{"compound": "ordered MoSe1.5Te0.5", "space_group": "P3m1, no. 156", "system": "-3% equibiaxial strain in (0001), other strain components zero", "method": "WC", "calculated smallest direct gap [eV]": 1.023, "experimental value": "MoSe1.5Te0.5 (alloy, P63/mmc): optical gap 1.42 eV (1 layer, photoluminescence peak)"}
{"compound": "Mg2Cu3O5", "space_group": "Imm2", "method": "DFT (PBE)", "net moment [μB per atom]": 0.30}
{"compound": "HfZr2SiO8", "space_group": "R-3m, no. 166", "method": "MACE-MPA-0 (machine-learned potential)", "remark": "without LO-TO splitting", "top optical phonon [cm⁻¹]": 835}
{"compound": "L12 AuCu3", "method": "PET-OMAD-S (machine-learned potential)", "volume [Å³ per atom]": 12.8, "experimental value": "volume 13.08 Å³/atom (diffraction)"}
{"compound": "NbWO4", "space_group": "Cmmm, no. 65", "system": "biaxial ε∥ = -2.4%, (100) plane", "method": "DFT-LDA", "lattice constant a [Å]": 6.996, "lattice constant b [Å]": 6.831, "lattice constant c [Å]": 2.687, "density [g/cm³]": 8.815, "mean distance to the nearest neighbour [Å]": 1.950, "shortest distance from W to its first shell of neighbours [Å]": 1.949}
{"compound": "EuGe2-type CaSi2", "space_group": "P-3m1, no. 164", "method": "MACE-MPA-0 (machine-learned potential)", "remark": "without LO-TO splitting", "top optical phonon [cm⁻¹]": 388, "experimental value": "CaSi2 (layered Zintl phase, R-3m): highest zone-centre phonon 415 cm⁻¹ (powder, Raman spectroscopy)"}
{"compound": "AlGa2N3", "space_group": "I-4m2, no. 119", "method": "HSE06@PBE", "calculated smallest direct gap [eV]": 3.761, "experimental value": "AlGa2N3 (alloy, P63mc): band gap 4.09 eV (film, photoluminescence peak)"}
{"compound": "cubic SrVO3", "system": "alternating spin-up and spin-down (001) planes", "method": "DFT (PBE)", "density of states within about 0.4 eV of the Fermi level [states/eV per atom]": 0.339}